Computed values

rhombohedral potassium chromite (KCrO₂) (R-3m, #166), at 300 K / r²SCAN+U / frequency below which phonons contribute 50% of κL in 100 nm grains 170 cm-1 / frequency below which phonons contribute 90% of κL in 100 nm grains 302 cm-1
orthorhombic Sr₆Ti₃MoO₁₄ (Pmm2, #25) / r²SCAN+U / atomic volume 13.1 Å^3/atom
CaB4S7 (Pmn21) / DFT (r2SCAN) / single-axis rms displacement u_rms (Ca, 298 K) 0.149 Å / single-axis rms displacement u_rms (B, 298 K) 0.078 Å / single-axis rms displacement u_rms (S, 298 K) 0.078 Å
monoclinic potassium lead chloride (KPb₂Cl₅) (P2₁/c, #14) / r²SCAN+rVV10 / K-projected ⟨ωph⟩ 102 cm-1 / Pb-projected ⟨ωph⟩ 62 cm-1 / Cl-projected ⟨ωph⟩ 139 cm-1
Föppl-structure lithium peroxide, conduction electrons / r²SCAN+SOC / thermopower S with 1e+18 carriers/cm³ at 600 K -628 uV/K / thermopower S with 1e+19 carriers/cm³ at 600 K -431 uV/K / thermopower S with 1e+20 carriers/cm³ at 600 K -239 uV/K / thermopower S with 1e+21 carriers/cm³ at 600 K -88 uV/K
trigonal LiCaNiF₆ (P-31c, #163) / r²SCAN+U and PBEsol+U / highest infrared-active longitudinal optical mode frequency 587 cm-1
D022 NbPd3 (I4/mmm) / DFT (r2SCAN) / slope of ω(P) for the highest-energy phonon 2.1 cm-1/GPa / mode Grüneisen parameter of the highest-frequency phonon 2.18 / minimum of −∂ln ωi/∂ln V over modes with ωi ≥ 50 cm-1 2.18 / incompressibility 217 GPa
hexagonal GdIr₃B₂ (P6/mmm, #191) / DFT (PBEsol) / resistivity ρ at 300 K 42.0 μΩ-cm
tetragonal gallium(III) telluride (Ga₂Te₃) (I4₁md, #109), mobile holes (h⁺) / HSE06+SOC / peak relaxation-time-normalized power factor at 300 K 4.0 ×10¹⁰ W/(m K² s) / peak relaxation-time-normalized power factor at 600 K 14 ×10¹⁰ W/(m K² s) / peak relaxation-time-normalized power factor at 900 K 25 ×10¹⁰ W/(m K² s)
monoclinic Ba₂Cu₂ZrSe₅ (C2/m, #12), at 300 K / r²SCAN+rVV10 / cutoff frequency for 50% of the phonon heat transport 38 cm-1 / cutoff frequency for 90% of the phonon heat transport 89 cm-1
CrRhAs (P-62m) / DFT (r2SCAN) / ω_max 288 cm-1 / DOS-weighted average phonon frequency ωav 170 cm-1 / equivalent Debye temperature for the first phonon frequency moment 325 K / widest gap in the phonon density of states 6 cm-1 / zero-point energy 31.6 meV atom⁻¹ / constant-volume specific heat capacity at 298 K 0.306 J g⁻¹ K⁻¹; vs lab value: Debye temperature = 232 K (single crystal, calorimetric, T^3 term of the low-temperature heat capacity)
rutile-type PdF2 (P42/mnm) / DFT (r2SCAN) / averaged Pd self-IFC 224 N/m / averaged F self-IFC 98 N/m
monoclinic Cu₂ScO₄ (C2/c, #15) / DFT (r2SCAN) / vibrational Helmholtz free energy at 50 K 68 meV atom⁻¹ / vibrational Helmholtz free energy at 100 K 67 meV atom⁻¹ / vibrational Helmholtz free energy at 200 K 60 meV atom⁻¹ / vibrational Helmholtz free energy at 298 K 46 meV atom⁻¹ / vibrational Helmholtz free energy at 600 K -33 meV atom⁻¹ / vibrational Helmholtz free energy at 1000 K -194 meV atom⁻¹
KLa2NbO6 (C2/m), at 600 K / DFT (r2SCAN) / cubic force at classical thermal amplitudes (% of harmonic) 21 / four-phonon percentage of the total scattering rate of heat-carrying phonons 8 / percent of lattice heat conduction due to interband phonon tunneling 27
monoclinic CaTiSi₂O₇ (C2, #5), mobile holes (h⁺) / HSE06+SOC / thermopower S with 1e+18 carriers/cm³ at 900 K 816 uV/K / thermopower S with 1e+19 carriers/cm³ at 900 K 617 uV/K / thermopower S with 1e+20 carriers/cm³ at 900 K 419 uV/K / thermopower S with 1e+21 carriers/cm³ at 900 K 225 uV/K
monoclinic Li₅AlS₄ (P2₁/m, #11), conduction electrons / HSE06+SOC / peak relaxation-time-normalized power factor at 300 K 8.3 ×10¹⁰ W/(m K² s) / peak relaxation-time-normalized power factor at 600 K 23 ×10¹⁰ W/(m K² s) / peak relaxation-time-normalized power factor at 900 K 41 ×10¹⁰ W/(m K² s)
tetragonal La₃Cr₂N₆ (I4/mmm, #139) / DFT (r2SCAN) / magnetization M 0.00 μB per atom
tetragonal Li₄UO₅ (I4/m, #87), mobile holes (h⁺) / r²SCAN+SOC / thermopower S with 1e+18 carriers/cm³ at 600 K 749 uV/K / thermopower S with 1e+19 carriers/cm³ at 600 K 552 uV/K / thermopower S with 1e+20 carriers/cm³ at 600 K 357 uV/K / thermopower S with 1e+21 carriers/cm³ at 600 K 186 uV/K
HTB-iron(III) fluoride / r²SCAN+U / single-axis rms displacement u_rms (Fe, 0 K) 0.040 Å / single-axis rms displacement u_rms (F, 0 K) 0.066 Å
trigonal Ge₃SiO₈ (P3₂21, #154), at 600 K / DFT (r2SCAN) / cubic force at classical thermal amplitudes (% of harmonic) 20 / four-phonon percentage of the total scattering rate of heat-carrying phonons 33 / percent of lattice heat conduction due to interband phonon tunneling 28
rhombohedral NaTbS₂ (R-3m, #166), at 600 K / DFT (r2SCAN) / cutoff frequency for 50% of the phonon heat transport 67 cm-1 / cutoff frequency for 90% of the phonon heat transport 121 cm-1
SrMgAsF (P4/nmm), at 600 K / DFT (r2SCAN) / lattice thermal conductivity along the a axis within a single 100 nm grain 2.7 W/mK / lattice thermal conductivity κL of an individual 100 nm crystallite along the b axis 2.7 W/mK / lattice thermal conductivity along the c axis within a single 100 nm grain 0.88 W/mK
mawbyite (PbFe₂(AsO₄)₂(OH)₂) / r²SCAN+U / root mean square displacement (RMSD) of O along the crystallographic a axis at 298 K 0.099 Å / root-mean-square displacement of oxygen atoms along b at 298 K 0.101 Å / rms displacement of O along c at 298 K 0.099 Å
Ag2Ta4O11 (R-3c) / DFT (r2SCAN) / ε_inf 5.52 / ionic dielectric constant ε_ion 69.6 / refractive index 2.35 / birefringence δ 0.094 / R (below Eg) 0.162 / optical polarizability 29.5 Å³ per formula unit
CuRhO2 (P63/mmc) / r²SCAN+SOC (remark: The undoped crystal's own electrons and holes change the coefficient by 10 μV/K or more up to 10¹⁹ per cm³ at 900 K, and the second set's often at heavier doping and lower temperature too. Those values, of which some even have their sign reversed, hang on the gap, and on giving electrons and holes the same relaxation time. r2SCAN usually makes a gap too narrow. HSE06 gives these bands a gap of 2.25 eV) / intrinsic thermopower at 600 K -566 uV/K / intrinsic thermopower at 900 K -410 uV/K
tetragonal pentatungsten trisilicide (W₅Si₃) (I4/mcm, #140) / DFT (r2SCAN) (remark: without LO-TO splitting) / highest optical phonon frequency at Γ 473 cm-1
tetragonal In₂TeS₄ (I4/m, #87) / r²SCAN+rVV10 / atomic volume 25.6 Å^3/atom
rhombohedral Ca₂BiSbO₆ (R3, #146) / DFT (r2SCAN) / powder SHG coefficient 3.88 pm/V / largest nonlinear optical coefficient d with fundamental and second harmonic polarised in the same direction 5.81 pm/V / Miller's ratio 0.094 pm/V
SrCaMgAsP (Cmc21), holes / HSE06+SOC / thermopower S with 1e+18 carriers/cm³ at 900 K 641 uV/K / thermopower S with 1e+19 carriers/cm³ at 900 K 444 uV/K / thermopower S with 1e+20 carriers/cm³ at 900 K 257 uV/K / thermopower S with 1e+21 carriers/cm³ at 900 K 113 uV/K
tetragonal La₂Ru₃RhSi₄ (P-4m2, #115) / DFT (r2SCAN) / unscreened plasma energy ħω_pl 3.9 eV / RMS Fermi speed 0.49 ×10⁶ m/s / ω_log 20 meV / Allen–Dynes root-mean-square phonon frequency ω2 26 meV / electron-phonon coupling constant λ times mean square phonon energy 200 meV² / λ-weighted median phonon energy 18 meV
DyVO4 (I41/amd), at 300 K / DFT (r2SCAN) / lattice thermal conductivity (kL) 8.3 W/mK / κ_lat without phonon-isotope scattering 8.4 W/mK / phonon thermal conductivity for a grain size of 100 nm 5.6 W/mK / lattice component of thermal diffusivity 3.6 mm²/s / CV/V 2.32 MJ/(m³ K) / specific-heat-weighted anharmonic phonon linewidth in percent of frequency 2.1
Ba5As2OS (Cmc21) / r²SCAN+SOC (remark: The undoped crystal's own electrons and holes change the coefficient by 10 μV/K or more up to 10¹⁸ per cm³ at 900 K, and the second set's often at heavier doping and lower temperature too. Those values hang on the gap, and on giving electrons and holes the same relaxation time. r2SCAN usually makes a gap too narrow. HSE06 gives these bands a gap of 1.12 eV) / Sa (undoped, 600 K) 62 uV/K / Sa (undoped, 900 K) -12 uV/K / intrinsic b-axis thermopower at 600 K 403 uV/K / intrinsic b-axis thermopower at 900 K 349 uV/K / Seebeck coefficient Sc of the undoped material at 600 K -429 uV/K / Seebeck coefficient Sc of the undoped material at 900 K -368 uV/K